DFT results

CrFeO3 (R32), +2.25% biaxial strain in the (11-20) plane; DFT-PBE; calculated smallest direct gap: 0.499 eV; vs experiment: unstrained CrFeO3 (alloy, R-3c): band gap 1.67 eV (diffuse reflectance at room temperature)
D0a NbNi3, -0.75% equibiaxial strain in (001); PET-MAD-S 1.6 (machine-learned potential); volume: 12.0 Å³ per atom; vs experiment: unstrained NbNi3 (Pmmn): volume 12.44 Å³/atom (diffraction)
2H-CuInO2 (P63/mmc), -3.6% biaxial strain in the (0001) plane, other dimensions held; GW (G0W0@PBE); calculated smallest direct gap: 2.228 eV
trigonal AuBNCl (P3m1, #156); rev-vdW-DF2; mean Fermi velocity: 1.783 10⁵ m/s